| Compound | Space group | Case | Theory | Volume [Å³/atom] | measured |
|---|---|---|---|---|---|
| monoclinic IrSnTe | P2$_{1}$/c, #14 | - | SevenNet-0+D3(BJ) (machine-learned potential) | 22.1 | - |
| tetragonal GaGe$_{2}$Sb | I-42d, #122 | pressure: 4.5 GPa | HSE06 | 24.5 | - |
| orthorhombic In$_{4}$NP$_{2}$Bi | Pmm2, #25 | - | r²SCAN | 25.5 | - |
| orthorhombic Li$_{2}$Zn | Cmcm, #63 | - | r²SCAN | 15.5 | - |
| orthorhombic TiTaSi$_{4}$ | F222, #22 | - | rev-vdW-DF2 | 14.5 | - |
| cubic LaNiBi | F-43m, #216 | - | MACE-MPA-0 (machine-learned potential) | 25.3 | - |
| monoclinic Mg$_{3}$HgO$_{4}$ | C2/m, #12 | - | PET-MAD-S 1.6 (machine-learned potential) | 10.7 | - |
| monoclinic SrO$_{2}$ | C2/c, #15 | pressure: 7.5 GPa | GGA-PBEsol | 12.8 | SrO2 (I4/mmm) at ambient pressure: volume 13.76 Å³/atom (diffraction) |
| orthorhombic ZrTiTa$_{2}$Mo$_{6}$ | Amm2, #38 | -0.5% equibiaxial strain in (001) | PET-OMat-S (machine-learned potential) | 16.8 | - |
| ScAl | P21/m | - | r²SCAN | 20.2 | - |
| rhombohedral Zn$_{3}$N$_{2}$ | R-3c, #167 | - | GGA-PBEsol | 11.1 | - |
| tetragonal Ti$_{4}$Cr | I4/m, #87 | - | HSE03 | 16.1 | - |